With MS-PBEl, we obtain for La₂AgCuSi₂ (P-6m2) a density of states within about 0.2 eV of the Fermi energy of 0.496 states/eV per atom.
Calculations on Pb₄SSe₂Te (P-4m2) with PBEsol+U+SOC (remark: without LO-TO splitting) yield a top zone-centre optical mode of 186 cm⁻¹.
In experiments on GaAl2N3 (alloy, P63mc), the band gap is 4.87 eV (film, optical transmittance and reflectance). Calculations on GaAl₂N₃ (P6₃mc) with HSE06 hybrid DFT yield a calculated bandgap of 4.63 eV.
Calculations on MnSn₂ (Pnnm) with DFT (PBEsol) (remark: not the ground state) yield a total magnetic moment per atom of 0.92 Bohr magnetons per atom.
With HSE06+D3(BJ), we obtain for CdCl₂ (P3m1) (remark: without LO-TO splitting) a top zone-centre optical mode of 245 cm⁻¹.
Calculations on Be2HgSSe2 (Cmc21) with PBE0 yield a calculated bandgap of 3.53 eV.
Calculations on Zr₄BN₃ (Pm-3m) with mBEEF yield a formation enthalpy of -1.59 eV per atom.
With HSE06+D3, we obtain for YSeCl (Pmmn) a calculated bandgap of 3.27 eV.
Calculations on BeZn3SeTe3 (R3m) with HSE06 hybrid DFT yield a calculated bandgap of 2.05 eV.
With DFT (PBEsol), we obtain for Ti4PAsBiSb (P2/m) (remark: without LO-TO splitting) a top zone-centre optical mode of 449 cm⁻¹.
Calculations on NaK₂AgO₂ (I4/mmm) with DFT (PBEsol) yield a stiffness matrix element C13 of 11.75 GPa, a stiffness matrix element C33 of 155.7 GPa, a stiffness matrix element C44 of 8.97 GPa, a Poisson's ratio (Voigt–Reuss–Hill average) of 0.281, a longitudinal wave speed c_L in a polycrystal of 4.323 km/s and a polycrystalline transverse sound velocity of 2.384 km/s.
Calculations on AuGaSTe (I2₁2₁2₁) with optB88-vdW yield a formation enthalpy of -0.28 eV per atom.
With HSE06+D3, we obtain for Al₂SeS (P3m1) a lowest Γ-point phonon frequency excluding acoustic modes (imaginary reported as negative) of 16.34 cm⁻¹.
Calculations on LiTiRhGe (F-43m) with DFT (PBEsol) yield a compression modulus of 157 GPa.
Calculations on Mn₂OsAl₃ (P4/mmm) with r2SCAN meta-GGA (remark: doubtful) yield a compression modulus of 139 GPa.
As measured, NiWO4 (P2/c) has an optical gap of 3.0 eV (from a Tauc plot that assumes an indirect gap, at room temperature, by optical absorption, on a platelet of compacted powder). With DFT (PBEsol), we obtain for wolframite NiWO₄ (+3% (100) biaxial strain) (remark: not the ground state) a calculated bandgap of 0.40 eV.